We ran HSE06 on ZrPtGe (P63mc) and found that its electronic DOS in a window of about ±0.4 eV centered on the Fermi energy is 0.203 states/eV per atom.
When an Au substitutional on Pd (next to 8 Pd and 4 Pt) in Pt$_{2}$Pd$_{3}$ (I4/mmm) (1 out of 15) is calculated with r2SCAN, the electronic DOS in a window of about ±0.4 eV centered on the Fermi energy is 1.544 states/eV per atom.
We ran HISS on Ti substituting for Ta (site 3 of 3) in HfTa5C6 (C2/m) (1 in 15) and found that its electronic DOS in a window of about ±0.4 eV centered on the Fermi energy is 0.207 states/eV per atom.
We ran SCAN+rVV10 on gamma′-Ni3Al (Pm-3m) and found that its electronic DOS in a window of about ±0.4 eV centered on the Fermi energy is 0.578 states/eV per atom, its spin polarisation in the vicinity of the Fermi level is -48.81 % and its highest spin magnetic moment among all atomic sites is 0.338 μB. In experiments on Ni3Al (Pm-3m), the ordered moment is 0.075 μB (cubic Cu3Au type (L1_2), for Ni, magnetisation).
We ran PBEsol on Zr substituting for Y (6-fold site) in Y5In3 (C2/c) (1 in 20) (remark: doubtful: the average over energy may be far from the value at the Fermi level itself, and can even change the other way) and found that its electronic DOS in a window of about ±0.4 eV centered on the Fermi energy is 0.982 states/eV per atom.
We ran r2SCAN on a Bi substitutional on Cr in Fr$_{2}$CrSe$_{2}$ (Ibam) (1 out of 6) and found that its electronic DOS in a window of about ±0.4 eV centered on the Fermi energy is 0.328 states/eV per atom, its net magnetic moment of the simulation cell (spin only) is 21 μB and its highest spin magnetic moment among all atomic sites is 3.958 μB.
We ran vdW-DF-cx on RhCoCuAl$_{3}$ (C2) and found that its electronic DOS in a window of about ±0.4 eV centered on the Fermi energy is 0.463 states/eV per atom.
We ran rev-vdW-DF2 on a C substitutional on N (site 8 of 8) in ordered W$_{1.5}$Mo$_{1.5}$CrN$_{4}$ (P3m1) (12.5% C-doped) and found that its electronic DOS in a window of about ±0.4 eV centered on the Fermi energy is 0.466 states/eV per atom.
When Ti$_{3}$ZrO (Pm$\bar{3}$m) is calculated with r2SCAN, the electronic DOS in a window of about ±0.4 eV centered on the Fermi energy is 0.811 states/eV per atom.
When Pt substituting for Al (site 2 of 2) in Al4Zr2C5 (R-3m) (25% Pt) is calculated with optB88-vdW, the electronic DOS in a window of about ±0.4 eV centered on the Fermi energy is 0.167 states/eV per atom.
When a neutral vacant Hf site in HfTiMoNi (P4mm) (supercell size: 32 atoms) is calculated with HSE12, the electronic DOS in a window of about ±0.4 eV centered on the Fermi energy is 0.532 states/eV per atom.
We ran r2SCAN+SOC on a neutral La-on-Ca antisite in CaLa$_{2}$Te$_{3}$ (P$\bar{3}$m1) (supercell size: 24 atoms) and found that its electronic DOS in a window of about ±0.4 eV centered on the Fermi energy is 0.551 states/eV per atom.
When an Au substitutional on Co (site 2 of 4) in Mg$_{3}$HfCo$_{8}$ (P3m1) (1 out of 24) is calculated with N12, the electronic DOS in a window of about ±0.4 eV centered on the Fermi energy is 1.185 states/eV per atom, the spin polarisation in the vicinity of the Fermi level is -39.70 %, the net magnetic moment of the simulation cell (spin only) is 22.24 μB and the highest spin magnetic moment among all atomic sites is 1.165 μB.
We ran HISS on Ti$_{4}$WCo$_{3}$ (P4/mmm) and found that its electronic DOS in a window of about ±0.4 eV centered on the Fermi energy is 0.562 states/eV per atom.
When a neutral Fe-on-Ti antisite (site 3 of 3) in Ti$_{5}$FeN$_{6}$ (C2/m) (supercell size: 36 atoms) is calculated with LDA (remark: not the ground state), the electronic DOS in a window of about ±0.4 eV centered on the Fermi energy is 0.447 states/eV per atom, the spin polarisation in the vicinity of the Fermi level is -14.14 %, the net magnetic moment of the simulation cell (spin only) is 14.86 μB and the highest spin magnetic moment among all atomic sites is 3.299 μB.
We ran r2SCAN+SOC on a neutral Ar interstitial defect in LaPt$_{2}$Zn$_{4}$ (P4$_{2}$/mnm) (supercell size: 28 atoms) and found that its electronic DOS in a window of about ±0.4 eV centered on the Fermi energy is 0.332 states/eV per atom.
When Zn substituting for Mn (next to 2 Ir and 10 Mn) in Mn5Ir (P-62m) (1 in 30) is calculated with HSE03, the electronic DOS in a window of about ±0.4 eV centered on the Fermi energy is 0.920 states/eV per atom.
When K$_{2}$TiNbO$_{6}$ (P4mm) is calculated with HSE06, the electronic DOS in a window of about ±0.4 eV centered on the Fermi energy is 0.214 states/eV per atom, the spin polarisation in the vicinity of the Fermi level is -57.84 % and the highest spin magnetic moment among all atomic sites is 0.477 μB.
We ran r2SCAN on an O substitutional on N in B1 zirconium(III) nitride (1 out of 27) and found that its electronic DOS in a window of about ±0.4 eV centered on the Fermi energy is 0.322 states/eV per atom.
When a Ta substitutional on Nb (6-fold site) in Nb$_{2}$V$_{2}$C$_{3}$ (R3m) (1 out of 8) is calculated with optB86b-vdW, the electronic DOS in a window of about ±0.4 eV centered on the Fermi energy is 0.604 states/eV per atom.
We ran r2SCAN+rVV10 on TiNb2Al9 (Fmmm) and found that its electronic DOS in a window of about ±0.4 eV centered on the Fermi energy is 0.270 states/eV per atom.
We ran BLYP on Pb substituting for Al in Ta5AlSi2 (Fmmm) (1 in 4) and found that its electronic DOS in a window of about ±0.4 eV centered on the Fermi energy is 0.317 states/eV per atom.
When a La substitutional on Sc in Sc$_{4}$TiN$_{4}$ (I4/m) (1 out of 16) is calculated with r2SCAN, the electronic DOS in a window of about ±0.4 eV centered on the Fermi energy is 0.426 states/eV per atom.
When Sn substituting for Ti (site 2 of 2) in D024 TiPd3 (P63/mmc) (1 in 12) is calculated with HSE06, the electronic DOS in a window of about ±0.4 eV centered on the Fermi energy is 0.242 states/eV per atom.
When Cu$_{3}$IrIn$_{8}$ (Pm$\bar{3}$m) is calculated with r2SCAN+D3(BJ)-ATM+SOC (remark: doubtful), the electronic DOS in a window of about ±0.4 eV centered on the Fermi energy is 0.402 states/eV per atom and the excess enthalpy over a mechanical mixture of Fm$\bar{3}$m IrIn$_{2}$ and Fm$\bar{3}$m CuIn$_{2}$ is -0.928 meV per atom.
When RuIr$_{6}$Ga (P4/mmm) is calculated with LDA, the electronic DOS in a window of about ±0.4 eV centered on the Fermi energy is 0.718 states/eV per atom.
When a neutral Nb-on-Ta antisite in ordered Ta$_{0.5}$Nb$_{0.5}$Ru$_{2}$Co (P4/mmm) (supercell size: 32 atoms) is calculated with r2SCAN+SOC, the electronic DOS in a window of about ±0.4 eV centered on the Fermi energy is 1.009 states/eV per atom.
We ran HSE06 on a Cd substitutional on Ga (site 1 of 2) in Zn$_{3}$Ga$_{2}$Ge$_{3}$N$_{8}$ (Cmm2) (1 out of 4) and found that its electronic DOS in a window of about ±0.4 eV centered on the Fermi energy is 0.069 states/eV per atom.
When a neutral Ga vacancy (4-fold site) in La2CuZn4Ga3 (P-4m2) (30-atom cell) is calculated with PBEsol, the electronic DOS in a window of about ±0.4 eV centered on the Fermi energy is 0.520 states/eV per atom.
When a neutral vacant Ru site in a sheet of RuTlOCl$_{4}$ (supercell size: 28 atoms) is calculated with PBEsol (remark: doubtful: the cell isn't fully relaxed), the electronic DOS in a window of about ±0.4 eV centered on the Fermi energy is 0.471 states/eV per atom.
We ran MS0 on P substituting for N in CeN (Fm-3m) (12.5% P) and found that its electronic DOS in a window of about ±0.4 eV centered on the Fermi energy is 1.221 states/eV per atom.
When Li substituting for Ir in IrPd7 (Fm-3m) (1 in 4) is calculated with r2SCAN+rVV10, the electronic DOS in a window of about ±0.4 eV centered on the Fermi energy is 1.549 states/eV per atom.